Simulation summary

olivine-type Mn₂SiS₄ in Pnma, No. 62
functional: r²SCAN
formation energy: -0.97 eV/atom

PdAsSe in Pbcn, No. 60
functional: r2SCAN+rVV10
volume: 21.2 Å³/atom
measured: PdAsSe (P213): volume 18.87 Å³/atom (diffraction)